How well do first-principles methods describe zero-dimensional perovskite Cs4PbI6?

Band gap. Calculations give 3.44 eV with GGA-PBE, 3.43 eV with PW91, 4.21 eV with HSE06@PBE and 4.14 eV with mBJ. Experiment gives 3.38 eV (optical gap, optical absorption) and 3.06 eV (optical gap, powder, 295 K, diffuse reflectance).

Lattice constant a. Calculations give 14.92 Å with GGA-PBE. In the lab it is 14.568 Å (trigonal zero-dimensional halide, powder, 298 K, hexagonal setting, synchrotron XRD), 14.609 Å (trigonal R-3c, 300 K, hexagonal setting, powder XRD) and 14.528 Å.

Lattice constant c. Calculations give 18.62 Å with GGA-PBE. Experiment gives 18.311 Å (trigonal zero-dimensional halide, powder, 298 K, hexagonal setting, synchrotron XRD), 18.313 Å and 18.36 Å (trigonal R-3c, 300 K, hexagonal setting, powder XRD).